Compound, Symmetry, Case, Theory, Result, experiment
aluminium oxide, Cmc21, -, HSE06, cell volume per atom 13 Å³/atom, Al2O3 (R-3c): volume = 8.47 Å³/atom (diffraction)
Ba(N3)Cl, P21/m, -, r2SCAN+rVV10, formation energy -1.1 eV per atom, -
Sr2IrSiC6, P-6m2, "wavelength: 633, thickness: 10", "PBEsol, from the optical spectrum", free-carrier plasma energy 4.45 eV, -
ordered Mg0.5Cd0.5As2, F222, -, HSE06, formation energy -0.3 eV per atom, -
Li3CaTaO5, P1, -, r2SCAN, cell volume per atom 11 Å³/atom, -
aluminum orthovanadate, Cmm2, -, r2SCAN+rVV10, crystal density 4.21 g/cm^3; E_hull (compound itself excluded from the hull) 27 meV atom⁻¹; energy of cohesion 6.21 eV per atom, -
RbCdP, P63/mmc, -, HSE06, formation energy -0.4 eV per atom, -
PbNbS2, P63/mmc, -, "r2SCAN+rVV10, from the optical spectrum", free-carrier plasma energy 4.39 eV, -